Calculated properties

| Crystal | Space group | Case | Functional | Mean atomic volume [Å3/atom] | measured |
|---|---|---|---|---|---|
| InGaBiCl | P63mc | - | vdW-DF-cx | 32.4 | - |
| Co6SnGeSi | P-6 | - | MACE-MPA-0 (machine-learned potential) | 12.7 | - |
| W3MnCo4P4 | Pm | under biaxial strain of +0.8% in the (010) plane | DFT-PBEsol | 11.7 | - |
| cubic indium(III) phosphide | F-43m | - | DFT-PBE | 26.4 | volume 25.27 Å³/atom (diffraction) |
| In3AlO6 | R3 | under biaxial strain of -0.8% in the (0001) plane | DFT-PBEsol | 11.5 | - |
| Ca3In2P4 | Pnnm | - | DFT-PBEsol | 23.2 | - |
| Ge7Sn | P3m1 | - | GFN1-xTB (tight binding) | 25.2 | - |
| ThCr2Si2-type LaCo2P2 | - | - | DFT-PBEsol | 15.4 | - |